First-principles data

TiSeS4 [P2/m], -1.2% biaxial strain in the (100) plane
functional: rev-vdW-DF2
V/N: 20 Å³/atom

Al2Mn [P4/mmm]
functional: GGA-PBEsol
total magnetic moment per atom: 0.4 μ_B/atom

Sn2AuPd3Sb6 [R-3]
functional: GGA-PBEsol
average DOS within approximately ±0.4 eV of the Fermi level: 0.453 states/eV per atom

USi3 [Pm-3m]
functional: PBEsol+SOC
average DOS within approximately ±0.2 eV of the Fermi level: 0.887 states/eV per atom

Pt2TiLaGe2 [P-3m1]
functional: GGA-PBEsol
formation energy from the elements: -1.0 eV per atom

In6TeSe2S3 [P3m1], -1% uniaxial strain along [11-20]
functional: HSE06+D3
cell parameter a: 3.999 angstrom
c lattice constant: 25.60 angstrom
density ρ: 5.048 g/cm3
⟨d_NN⟩: 2.609 angstrom
smallest first-neighbour distance of indium: 2.542 angstrom
largest In–ligand distance in the first coordination shell: 2.798 angstrom

palmierite-type Nb2Ba3O8, -0.5% biaxial strain in the (0001) plane
functional: r²SCAN
cell parameter a: 6.029 angstrom
c lattice constant: 21.43 angstrom
density ρ: 5.361 g/cm3
⟨d_NN⟩: 2.030 angstrom
smallest first-neighbour distance of barium: 2.574 angstrom
largest Ba–ligand distance in the first coordination shell: 2.780 angstrom
measured: unstrained Nb2Ba3O8 (R-3m): a = 6.048, c = 21.289 Å (diffraction)

Si5Ge4Sn [Imm2]
functional: r²SCAN
remark: doubtful: the gap is so narrow that the bands may be inverted
electron effective mass m*: 0.27 m_0